First-principles data

With PBEsol, we obtain for the scandium indium gallium nitride Sc2InGaN4 (P2/m) (remark: without LO-TO splitting) a top optical phonon of 648 cm-1.
Calculations on VTiCN (I41md) with SevenNet-l3i5 (machine-learned potential) (remark: without LO-TO splitting) yield a top optical phonon of 600 cm-1.
With PBEsol, we obtain for the vanadium tantalum germanide VTaGe4 (C2/m) (at a pressure of 5 GPa) (remark: without LO-TO splitting) a top optical phonon of 267 cm-1.
Calculations on the zirconium arsenide Zr2As (I4/mmm) with HSE06 (remark: without LO-TO splitting) yield a top optical phonon of 297 cm-1.
With PET-MAD-S 1.6 (machine-learned potential), we obtain for the yttrium gallium aluminum antimonide Y2Ga2AlSb5 (R3m) (remark: without LO-TO splitting) a top optical phonon of 304 cm-1.
With HSE06+D3(BJ), we obtain for ZrSn2S4Se2 (P3m1) (+1.5% uniaxial deformation along [11-20]) (remark: without LO-TO splitting) a top optical phonon of 361 cm-1.
With r²SCAN, we obtain for CdZn3S4 (Amm2) (-0.8% biaxial strain in the (001) plane) (remark: without LO-TO splitting) a top optical phonon of 337 cm-1.
Calculations on the Sc-Ti-Zn compound Sc2TiZn (P4/mmm) with PBEsol (remark: without LO-TO splitting) yield a top optical phonon of 229 cm-1.
Calculations on HfTiNbIn (P4mm) with MACE-MPA-0 (machine-learned potential) (remark: without LO-TO splitting) yield a top optical phonon of 209 cm-1.
With optB88-vdW, we obtain for the titanium copper germanide Ti2CuGe (P4/mmm) ((001)-plane biaxial strain: +0.5%) (remark: without LO-TO splitting) a top optical phonon of 298 cm-1.
Calculations on the sodium barium arsenide NaBaAs (P6_3/mmc) with PBEsol (remark: without LO-TO splitting) yield a top optical phonon of 172 cm-1.
Calculations on In3AlP3Sb (Cm) with PBEsol (remark: without LO-TO splitting) yield a top optical phonon of 397 cm-1.
With r²SCAN, we obtain for the barium bismuth tantalum oxide Ba2BiTaO6 (C2/m) (remark: without LO-TO splitting) a top optical phonon of 774 cm-1.
With PBEsol, we obtain for the La-Pt-Sn compound LaPt2Sn2 (I4/mmm) (remark: without LO-TO splitting) a top optical phonon of 196 cm-1.
With PET-OMat-S (machine-learned potential), we obtain for the Rh-Co-Al compound Rh2CoAl3 (P4/mmm) (remark: without LO-TO splitting) a top optical phonon of 384 cm-1.
Calculations on BeCdGe2P4 (I-4) with r²SCAN (remark: without LO-TO splitting) yield a top optical phonon of 518 cm-1.
Calculations on the aluminum tungsten oxide Al6WO12 (R-3) (at a pressure of 2 GPa) with r²SCAN (remark: without LO-TO splitting) yield a top optical phonon of 908 cm-1.
With HISS, we obtain for the manganese indium boride Mn2InB2 (Cmmm) (remark: without LO-TO splitting) a top optical phonon of 922 cm-1.
With PBEsol, we obtain for K2HfCl2I4 (C2/m) (remark: without LO-TO splitting) a top optical phonon of 292 cm-1.
Calculations on the nickel platinum antimonide NiPtSb2 (P-3m1) with r²SCAN (remark: without LO-TO splitting) yield a top optical phonon of 228 cm-1.
Calculations on α-cristobalite SiO2 (P4_12_12) ((100)-plane biaxial strain: +1%) with r²SCAN (remark: without LO-TO splitting) yield a top optical phonon of 1211 cm-1. Measurements on unstrained SiO2 (P41212) find a highest zone-centre phonon of 1196 cm⁻¹ (powder, infrared spectroscopy).
With PBEsol, we obtain for SrRhO6I (P312) (remark: without LO-TO splitting) a top optical phonon of 654 cm-1.
Calculations on the copper aluminum telluride CuAlTe2 (Pm) (at a pressure of 0.5 GPa) with LDA (remark: without LO-TO splitting) yield a top optical phonon of 357 cm-1.
With PET-OMat-S (machine-learned potential), we obtain for the titanium manganese rhodium silicide TiMnRhSi (F-43m) (remark: without LO-TO splitting) a top optical phonon of 296 cm-1.